Computed values

Compound & Symmetry & Case & Functional & Remark & Result & expt. \\
\hline
C15H30InN3O3S3 & P-1 & under 1.5 GPa pressure & r²SCAN+D3(BJ) & - & calculated direct band gap 4.041 eV & - \\
CaPb3Ge2O8 & C2 & +0.5% uniaxial deformation along [010] & r²SCAN+SOC & - & calculated direct band gap 3.166 eV & - \\
CaMg2Hg3O6 & C2/m & - & hybrid DFT (HSE06) & - & calculated direct band gap 3.639 eV; reciprocal of the direction-averaged inverse hole effective mass 1.243 m_0 & - \\
K4TlInCl6 & C2/m & - & CAM-B3LYP & - & calculated direct band gap 7.100 eV & - \\
AuCd2AlTe4 & I-42m & - & WC & - & calculated direct band gap 0.359 eV & - \\
YTaN2O & Fmmm & - & hybrid DFT (HSE06) & - & calculated direct band gap 1.816 eV & YTaN2O (alloy, Pnma): band gap 2.1 eV (diffuse reflectance) \\
HfPd2Se6 & C2/m & - & HISS & - & calculated direct band gap 1.178 eV & - \\
GaInPAs & Pmm2 & - & hybrid DFT (HSE06) & - & calculated direct band gap 1.137 eV & - \\
cinnabar-type mercury(II) selenide & - & +1.2% shear, axes [11-20] and [1-100] & DD-r²SCANH & - & calculated direct band gap 1.482 eV; median energy of optical transitions 4.213 eV & unstrained HgSe (F-43m): band gap 0.0 eV (zero-gap material) \\
sodium chromate(VI) (Na2CrO4) & R-3 & +1% (0001) biaxial strain, out-of-plane dimension fixed & DFT (r2SCAN) & - & calculated direct band gap 3.262 eV & - \\
diantimony triselenide (Sb2Se3) & R-3c & - & r²SCAN+rVV10 & - & calculated direct band gap 0.691 eV & Sb2Se3 (orthorhombic, Pnma): smallest direct gap 1.17 eV (298 K) \\
C4H10Se & P1 & - & HSE06+D3 & - & calculated direct band gap 4.809 eV; reciprocal of the direction-averaged inverse hole effective mass 3.841 m_0 & - \\
sodium hexafluorotantalate (NaTaF6) & P42/mcm & +2.25% shear, axes [001] and [110] & hybrid DFT (HSE06) & - & calculated direct band gap 8.485 eV; reciprocal of the direction-averaged inverse hole effective mass 4.885 m_0; strain energy -0.048 meV/atom; tangential stress -0.038 GPa & - \\
Na4AuH3 & Fmmm & - & hybrid DFT (HSE06) & - & calculated direct band gap 1.761 eV & - \\
θ-Al2O3 & C2/m & +3.38% shear strain between [100] and [010] & mBEEF & - & calculated direct band gap 6.100 eV & unstrained Al2O3 (corundum, R-3c): band gap 9.1 eV (300 K, normal-incidence specular reflectance) \\
SiNH6F & R3m & under 0.5 GPa pressure & B3PW91 & - & calculated direct band gap 7.057 eV; median energy of optical transitions 12.56 eV & - \\
LiCd2InSe4 & I-42m & -1.5% (001) biaxial strain & DFT-PBEsol & - & calculated direct band gap 1.076 eV & - \\
MgCdSe2 & P-4m2 & lattice parameters set to MgCdS2 values & hybrid DFT (HSE06) & - & calculated direct band gap 2.831 eV; Hill-averaged shear modulus GH 10.04 GPa; E_VRH 29.00 GPa; elastic modulus C11 106.7 GPa; elastic modulus C12 73.11 GPa; elastic modulus C13 84.06 GPa & - \\
platinum disulphide (PtS2) & P21/c & - & optB88-vdW & - & calculated direct band gap 1.329 eV & - \\
C4H10N4O2 & P-1 & - & r²SCAN0 & - & calculated direct band gap 7.520 eV & - \\
InAl3Sb2As2 & R3m & - & PBEsol0 & - & calculated direct band gap 1.088 eV & - \\
Ge2Sn2S5Se3 & P3m1 & under 2 GPa pressure & revTPSS & doubtful: the gap is so narrow that the bands may be crossed or inverted & calculated direct band gap 0.735 eV & - \\
scheelite-type CaMoO4 & I41/a & - & HSEsol & - & calculated direct band gap 4.994 eV & band gap 4.76 eV (single crystal, optical absorption edge) \\
La2Si2O7 & P21 & - & DFT-PBEsol & - & calculated direct band gap 3.673 eV & - \\
C6H16O4P2 & P-1 & under 8 GPa pressure & B1WC & - & calculated direct band gap 5.548 eV & - \\
Sr2NbN3 & C2/c & +2% biaxial strain in the (001) plane & SCAN & - & calculated direct band gap 2.781 eV & - \\
C4H7BrINS2 & Cc & under 12 GPa pressure & PBEsol+D3(BJ) & - & calculated direct band gap 2.143 eV & - \\
potassium hexafluorophosphate (KPF6) & R-3 & +3.6% shear, axes [0001] and [11-20] & HISS & doubtful: the cell may not be fully relaxed & calculated direct band gap 11.41 eV; reciprocal of the direction-averaged inverse hole effective mass 5.592 m_0 & - \\
C10H10O4S2 & P-1 & under 8 GPa pressure & r²SCAN+D3(BJ) & - & calculated direct band gap 3.088 eV & - \\
CaIn2SiO6 & Cc & -3.6% (001) biaxial strain, out-of-plane dimension fixed & hybrid DFT (HSE06) & - & calculated direct band gap 4.102 eV & - \\
Ca2Al2S2Se3 & P-3m1 & - & DD-RSH-CAM & - & calculated direct band gap 2.636 eV & - \\
Cd6TiO8 & Fm-3m & at 2 GPa & GW (G0W0 from r²SCAN) & - & calculated direct band gap 1.349 eV & - \\